First-principles data

Calculations on BiSbS3 in Cm, no. 8 with r2SCAN+D3(BJ) yield a calculated Eg of 0.85 eV.
With PBEsol, we obtain for ZnTe in P6_422, no. 181 a calculated Eg of 0.45 eV. In experiments on ZnTe (zincblende, F-43m), the band gap is 2.28 eV (300 K).
With PBE, we obtain for Li2TaNbO6 in R3, no. 146 a calculated Eg of 4.11 eV.
Calculations on Ge6SSe2Te3 in C2/m, no. 12 with HSE06@PBE yield a calculated Eg of 0.44 eV.
Calculations on Si in C2/m, no. 12 (+1.2% uniaxial strain along [100]) with PBE yield a calculated Eg of 0.32 eV. Measurements on unstrained Si (phase not stated) find a band gap of 1.12 eV (near room temperature).
With PBE+rVV10L, we obtain for WV2ReS8 in P-6m2, no. 187 a calculated Eg of 0.00 eV.
Calculations on HfZr3S8 in P-4m2 with HSE06@PBE yield a calculated Eg of 1.79 eV.
With GW (G0W0@PBE), we obtain for Ag2GaAlO4 in P-3m1, no. 164 a calculated Eg of 2.08 eV.
With r2SCAN, we obtain for Pb3Si3N8 in P-6, no. 174 a calculated Eg of 0.34 eV.
Calculations on BaF2 in Fm-3m, no. 225 (on the lattice of SrF2) with PBEsol yield a calculated Eg of 7.35 eV. When unstrained BaF2 (cubic fluorite, Fm-3m) is measured, the band gap is 11.0 eV.
Calculations on SnSO5 in Pnma, no. 62 (on the lattice of TiSO5) with PBE0 yield a calculated Eg of 3.31 eV.
Calculations on zincblende CdS in F-43m, no. 216 with GW (G0W0@PBE) yield a calculated Eg of 1.88 eV. Measurements on it find a band gap of 2.5 eV.
With HSEsol, we obtain for a two-dimensional structure of CrCl3 a calculated Eg of 4.07 eV.
With PBE, we obtain for tetragonal ZrOS a calculated Eg of 0.70 eV.
Calculations on InGa2AlO6 in R3 with GW (G0W0@PBE) yield a calculated Eg of 3.99 eV.
Calculations on KLaHf2O6 in Fm-3m, no. 225 (at 12 GPa) with HSE06@PBE yield a calculated Eg of 5.06 eV.
Calculations on Li5AgO2S in P4/mmm, no. 123 (+1.5% uniaxial strain along [100]) with PBE0@PBE yield a calculated Eg of 4.22 eV.
Calculations on K2GaBO4 in F-43m, no. 216 with HSE06 yield a calculated Eg of 5.17 eV.
Calculations on Na2Te in Fm-3m, no. 225 with HSE06@PBE yield a calculated Eg of 2.72 eV.
Calculations on sulphotsumoite (Bi3Te2S) (-2.4% biaxial strain in the (0001) plane) with HSE06 (remark: doubtful: the gap is so narrow that the bands may be crossed or inverted) yield a calculated Eg of 0.12 eV.
With PBEsol, we obtain for MgZnSn2O6 in R3, no. 146 (on the lattice of CdZnSn2O6) a calculated Eg of 1.51 eV.
Calculations on Pt2NCl in P-4m2, no. 115 (+1.6% biaxial strain in the (001) plane, other dimensions held) with HSE06 yield a calculated Eg of 0.00 eV.
Calculations on stishovite (SiO2) with LAK yield a calculated Eg of 6.70 eV. In the lab, it shows an optical gap of 8.75 eV (single crystal, 290 K, optical absorption threshold).
With HSE06@PBE, we obtain for Ge3Si3N8 in R-3m, no. 166 (-2.4% uniaxial strain along [0001]) a calculated Eg of 3.87 eV.